Calculated properties

CoLaGe₂ (001) surface in Cmcm, 6.3 Å thick; HISS; theoretical band gap: 0.00 eV
PdTa₂S₆ in C2/m; r2SCAN+SOC; theoretical band gap: 0.00 eV [expt.: PdTa2S6 (C2/m): band gap = 0.82 eV (nanostructure, 3 layers)]
Sr4Si3GeF4 in Pm; GW (G0W0@r2SCAN); theoretical band gap: 1.19 eV
Ba3Au in R-3m, (11-20) surface, 6.9 Å film; r2SCAN+D4+SOC; theoretical band gap: 0.00 eV